{"compound": "BaMgSr", "space_group": "F-43m, cubic", "method": "HISS", "V/N [Å³/atom]": 55}
{"compound": "BiIn2O6Sb", "space_group": "Pmn21, orthorhombic", "system": "+1% uniaxial strain along [001]", "method": "HSE", "theoretical smallest valence-to-conduction band gap at the same k-point [eV]": 3.169}
{"compound": "AlW", "space_group": "P-1, triclinic", "method": "DFT-LDA", "theoretical E_gap [eV]": 0.0}
{"compound": "cubic antiperovskite Ca3GeO", "space_group": "Pm-3m, cubic", "system": "+1.5% uniaxial strain along [001]", "method": "GGA-PBEsol", "ΔE vs. the undeformed cell [meV atom⁻¹]": 1.503, "uniaxial tensile stress (negative in compression) [GPa]": 1.669}
{"compound": "Rh2Ta", "space_group": "Cmmm, orthorhombic", "method": "optB88-vdW", "ΔEf [eV/atom]": -0.6}
{"compound": "MgSiP2", "space_group": "Pna21", "method": "r²SCAN", "remark": "without LO-TO splitting", "highest phonon wavenumber at q = 0 (without LO–TO splitting) [cm^-1]": 499}
{"compound": "beta-PbO2", "space_group": "P42/mnm", "system": "+1.2% biaxial strain in the (100) plane", "method": "r²SCAN", "remark": "without LO-TO splitting", "highest phonon wavenumber at q = 0 (without LO–TO splitting) [cm^-1]": 633, "experiment": "unstrained PbO2 (P42/mnm): highest zone-centre phonon = 653 cm⁻¹ (Raman)"}
{"compound": "Ru3Ta", "space_group": "Pm-3m, cubic", "method": "HSE", "D(E) averaged from about 0.2 eV below to about 0.2 eV above EF [states/eV per atom]": 0.887, "mean Fermi velocity ⟨vF⟩ [10⁵ m/s]": 5.964}
{"compound": "AlN3ScY", "space_group": "P3m1, trigonal", "method": "GGA-PBEsol", "shear modulus (VRH average) [GPa]": 122.5, "aggregate Young's modulus Y (VRH) [GPa]": 306.0, "c11 [GPa]": 372.2, "c12 [GPa]": 131.4, "c13 [GPa]": 97.74}
{"compound": "Cl4O2Rb2Ru", "space_group": "I4/mmm, tetragonal", "method": "M06-2X", "theoretical E_gap [eV]": 6.1}
{"compound": "BiS2Te", "space_group": "C2, monoclinic", "method": "DFT-LDA", "remark": "doubtful: the gap is so narrow that the bands may be inverted", "electron effective mass m* [m_0]": 0.36}
{"compound": "AsIn5N2P2", "space_group": "R3m, rhombohedral", "method": "BLYP", "D(E) averaged from about 0.2 eV below to about 0.2 eV above EF [states/eV per atom]": 0.082}
{"compound": "chalcopyrite AgAlSe2", "system": "+2% uniaxial strain along [100], other dimensions held", "method": "DD-RSH-CAM", "theoretical E_gap [eV]": 2.8, "experiment": "unstrained AgAlSe2 (chalcopyrite, I-42d): band gap = 2.55 eV"}
{"compound": "B2InSc6Sn", "space_group": "Fm-3m, cubic", "method": "rSCAN", "remark": "doubtful: it includes the strain energy of another functional's geometry", "alloy formation enthalpy from the Pm-3m parent compounds Sc3BSn and Sc3BIn [meV atom⁻¹]": -7.099}
{"compound": "AgAuBaMg2", "space_group": "I4mm, tetragonal", "method": "GGA-PBEsol", "c33 [GPa]": 67.68, "c44 [GPa]": 21.01, "directionally averaged bare plasma frequency [eV]": 4.683, "bare in-plane plasma frequency ωp,ab [eV]": 4.806, "intraband plasma frequency ωp (E ∥ c) [eV]": 4.425, "ρ × λ (directional average) [10⁻¹⁶ Ω m²]": 15.57}
{"compound": "BaGa2Se2Te2", "space_group": "Cccm, orthorhombic", "method": "PET-OMAD-S (machine-learned potential)", "lowest zone-centre optic mode frequency (negative when imaginary) [cm^-1]": 29.36}
{"compound": "NbZn", "space_group": "P4/mmm", "method": "WC", "V/N [Å³/atom]": 15}
{"compound": "ordered ZnS0.25Se0.75", "space_group": "Pmmm, orthorhombic", "method": "optB88-vdW", "D(E) averaged from about 0.2 eV below to about 0.2 eV above EF [states/eV per atom]": 0.332}
{"compound": "ordered Ba2SiSe1.5S2.5", "space_group": "P1, triclinic", "method": "AM05", "electron effective mass m* [m_0]": 0.65}
{"compound": "Al2PoS4", "space_group": "I4/m, tetragonal", "method": "GGA-PBEsol", "V/N [Å³/atom]": 23}
{"compound": "ordered In0.25Ga0.25Al0.5P", "space_group": "Amm2, orthorhombic", "method": "PET-OMAD-S (machine-learned potential)", "remark": "without LO-TO splitting", "highest phonon wavenumber at q = 0 (without LO–TO splitting) [cm^-1]": 427}
{"compound": "MgGa2SiAs4", "space_group": "I-42m", "method": "GGA-PBEsol", "remark": "doubtful", "low-frequency dielectric constant": 15}
{"compound": "ordered Cd0.25Zn0.75WO4", "space_group": "P2, monoclinic", "system": "+2% biaxial strain in the (100) plane", "method": "PET-MAD-S 1.6 (machine-learned potential)", "V/N [Å³/atom]": 12}
{"compound": "ordered MgSe0.5Te0.5", "space_group": "P4/mmm, tetragonal", "method": "vdW-DF2", "ΔEf [eV/atom]": -1.1}